Calculated properties

HfSnO4 (Pmma) by PBE => formation energy -2.21 eV atom⁻¹
InGa3C3 (P-6m2) by WC (remark: doubtful: it includes the strain energy of another functional's geometry) => formation energy 0.69 eV atom⁻¹
CuPt-type InGaAs2 by PBE => formation energy -0.27 eV atom⁻¹
BiSbIBr5, freestanding sheet by PBE => formation energy -0.77 eV atom⁻¹
monoclinic Ti2GeSi3 (C2, no. 5) by PET-OMat-S (machine-learned potential) => formation energy -0.50 eV atom⁻¹
tetragonal Ta2Si3C5 (I-4m2, no. 119) by r²SCAN (remark: doubtful: it includes the strain energy of another functional's geometry) => formation energy 0.04 eV atom⁻¹
AuCu3-type LuGa3 by MACE-MPA-0 (machine-learned potential) => formation energy -0.51 eV atom⁻¹; vs observed: formation enthalpy = -209 kJ/mol (high-temperature direct synthesis calorimetry)
orthorhombic NaAuPb (Fmmm, no. 69) by PET-OMAD-S (machine-learned potential) => formation energy -0.22 eV atom⁻¹
monoclinic Cd4P6ICl (C2, no. 5) by PET-OMat-S (machine-learned potential) => formation energy -0.33 eV atom⁻¹
Sn3PbS4 (Pm-3m) by MS2 (remark: doubtful: it includes the strain energy of another functional's geometry) => formation energy -0.42 eV atom⁻¹
trigonal Ge2SbGaTe5 (P3m1, no. 156) by rev-vdW-DF2 (remark: doubtful: it includes the strain energy of another functional's geometry) => formation energy -0.14 eV atom⁻¹
CaCdNi5Zn5 (P3m1) by MACE-MPA-0 (machine-learned potential) => formation energy -0.13 eV atom⁻¹
monoclinic HfZrAs2Br2 (P2/m, no. 10), freestanding sheet, 1L nanosheet by PBE+D3(BJ) => formation energy -0.81 eV atom⁻¹
InGa2Al3P6 (P31m) by LDA => formation energy -0.49 eV atom⁻¹
InGa4Sb5 (R3m) by PBE (remark: doubtful: it includes the strain energy of another functional's geometry) => formation energy -0.13 eV atom⁻¹
rhombohedral diantimony triselenide by PBE+D3(BJ) => formation energy -0.27 eV atom⁻¹; vs observed: Sb2Se3 (Pnma): formation enthalpy = -128.7 kJ/mol (298.15 K, weighted average of two determinations, calorimetry)